With PBE, we obtain for cubic CaSi (calcium monosilicide) in F-43m a density of electronic states g(E) within roughly 0.2 eV on either side of the Fermi level of 3.313 states/eV per atom, a mean magnitude of the group velocity on the Fermi surface of 1.231 10⁵ m/s and a total energy with respect to the Cmcm structure of 1334 meV atom⁻¹. With PBEsol, we obtain for a sheet of NbReS4 (+4.8% biaxial strain in its plane) a lowest Γ-point phonon frequency excluding acoustic modes (imaginary reported as negative) of 131.6 1/cm. Calculations on Zr5Sn3 in P63/mcm with PW91 yield a formation energy per atom of -0.54 eV/atom. Experiment gives it a formation enthalpy of -570 kJ/mol. With PBEsol, we obtain for tetragonal Cu2YLaSb4 in P4mm (-1.2% strain applied along the [100] axis) a calculated energy band gap of 0.00 eV. Calculations on tetragonal ZrSrO2Se in P4/mmm (cell parameters taken from SrZrO2S) with PBEsol yield a lowest Γ-point phonon frequency excluding acoustic modes (imaginary reported as negative) of -167.5 1/cm, a ⟨ε_∞⟩ of 6.434 and a long-wavelength index of refraction (isotropic average) of 2.536. With SevenNet-0 (machine-learned potential), we obtain for rhombohedral Ru4GeSi3 in R3 a polycrystalline shear modulus in the Voigt-Reuss-Hill approximation of 37.25 GPa, an aggregate Young's modulus Y (VRH) of 90.01 GPa, an elastic stiffness constant C11 of 105.1 GPa, an elastic stiffness constant C12 of 26.03 GPa, an elastic stiffness constant C13 of 18.27 GPa and an elastic stiffness constant C33 of 127.9 GPa. With PET-OMat-S (machine-learned potential), we obtain for beta-tin a lowest Γ-point phonon frequency excluding acoustic modes (imaginary reported as negative) of 58.97 1/cm. With PBEsol, we obtain for a 2D form of BaBrI (remark: doubtful) an ionization potential of 7.15 eV. With mBJ, we obtain for lanthanum zirconate pyrochlore (+1.5% strain applied along the [001] axis) a calculated energy band gap of 4.65 eV. Calculations on trigonal PbSiC2 in P3m1 with GW (G₀W₀@PBE) yield a calculated energy band gap of 0.71 eV. With PBE+U, we obtain for monoclinic GaCoBa2F9 in P21 an a of 5.768 angstrom, a b of 7.544 angstrom, a lattice parameter c of 9.065 angstrom and a β angle of the conventional unit cell of 91.60 deg. With revTPSS, we obtain for hexagonal FeSe in P63/mmc (+0.75% biaxial strain in the (0001) plane) a density of electronic states g(E) within roughly 0.2 eV on either side of the Fermi level of 0.971 states/eV per atom, a mean magnitude of the group velocity on the Fermi surface of 3.258 10⁵ m/s, a spin polarization near the Fermi level of -41.75 % and a maximum local spin moment of 2.478 μB. With PBE, we obtain for monoclinic NiTi7Si8 in Cm ((100)-plane biaxial strain: +1.6%) an atomic volume of 15.1 A^3/atom. With LDA, we obtain for CdSnS2 in P4mm a mean magnitude of the group velocity on the Fermi surface of 4.494 10⁵ m/s. Calculations on Ge7Si3 in R3m (-1.5% biaxial strain in the (0001) plane) with PET-MAD-S 1.6 (machine-learned potential) yield an energy relative to the unstrained structure of 5.272 meV atom⁻¹ and an average of the two in-plane principal stresses (tension taken as positive) of -2.612 GPa. Calculations on a 2D form of Al4TeSe2S (uniaxial strain ε_yy = +4%, y in-plane and ⊥ shortest lattice vector) with r2SCAN yield an energy relative to the unstrained structure of 10.26 meV atom⁻¹ and a 2D uniaxial stress σ (positive in tension) of 2.714 N/m. With PBEsol, we obtain for Al5PAs4 in Cm (remark: doubtful) a CBM effective mass of 0.31 m_0. Calculations on W4Se7Te in P3m1 (-2.4% biaxial strain in the (0001) plane) with GFN1-xTB (tight binding) yield an energy relative to the unstrained structure of 14.39 meV atom⁻¹ and an average of the two in-plane principal stresses (tension taken as positive) of -5.366 GPa. Calculations on tetragonal CrCdF4 in I4/mcm with LDA+U yield a CBM effective mass of 0.49 m_0. With WC, we obtain for tetragonal SmSbTe in P4/nmm (strained +2.25% in shear between [110] and [001]) a magnetic moment per atom of 1.78 μB/atom. Calculations on hexagonal MnB2 (manganese diboride) in P6/mmm ((0001)-plane biaxial strain: -1.5%) with PBEsol yield an atomic volume of 7.3 A^3/atom. As measured, unstrained MnB2 (P6/mmm) has a volume of 7.93 Å³/atom (diffraction). Calculations on rhombohedral SiGe in R3m ((11-20)-plane biaxial strain: -3%) with PBEsol yield an energy relative to the unstrained structure of 22.73 meV atom⁻¹ and an average of the two in-plane principal stresses (tension taken as positive) of -5.582 GPa. Calculations on rhombohedral ZnMgO2 in R3m ((0001)-plane biaxial strain: +1.2%) with r2SCAN+D3(BJ)-ATM yield a lowest Γ-point phonon frequency excluding acoustic modes (imaginary reported as negative) of 124.4 1/cm, a ⟨ε_∞⟩ of 3.493, a long-wavelength index of refraction (isotropic average) of 1.869 and a birefringence Δn (n_e − n_o) of -0.039. With PBEsol, we obtain for Sr2NbTiO6 in P4/mmm (+3% biaxial strain in the (110) plane) a calculated energy band gap of 0.00 eV. Calculations on orthorhombic HfGeSi2O8 in Immm with PBEsol+U yield an atomic volume of 9.4 A^3/atom. With PBE, we obtain for Lu4Co3Ga16 in P4/mmm a formation energy per atom of -0.47 eV/atom. Calculations on Ba2ZrTiO6 in P4/mmm (at 16 GPa) with PBEsol (remark: doubtful) yield a m_h* (harmonic average over directions) of 1.108 m_0. With PBE, we obtain for SrCo9Ge4 in I4/mcm an a of 7.921 angstrom and a lattice parameter c of 11.89 angstrom. Calculations on cubic PbSnBa2O6 in Fm-3m ((001)-plane biaxial strain: +2%) with PBE (remark: without LO-TO splitting) yield a highest Γ-point phonon frequency of 634 1/cm. Calculations on orthorhombic GaAg6Sb in Pmm2 (-2.25% strain along the [100] axis, no transverse cell relaxation) with optB88-vdW yield a density of electronic states g(E) within roughly 0.2 eV on either side of the Fermi level of 0.289 states/eV per atom. Calculations on ilmenite CdSnO3 in R-3 with PBEsol yield a ρ_calc of 7.097 g/cm³, a mean NN distance of 2.095 angstrom, an a of 5.493 angstrom, a lattice parameter c of 14.99 angstrom and an average distance from the Cd site to its 6 nearest neighbors of 2.344 angstrom. In the lab, it shows a = 5.453, c = 14.96 Å. In the lab, CdSnO3 (perovskite type, Pnma) shows a density of 7.615 g/cm³ (X-ray cell volume). Calculations on orthorhombic CaTiO3 (calcium titanate) in Imma with LDA (remark: doubtful: it includes the strain energy of another functional's geometry) yield a formation energy per atom of -3.51 eV/atom. When CaTiO3 (Pnma) is measured, the formation enthalpy is -1661 kJ/mol, or -3.442 eV/atom (298 K, Kubaschewski's thermochemical tables).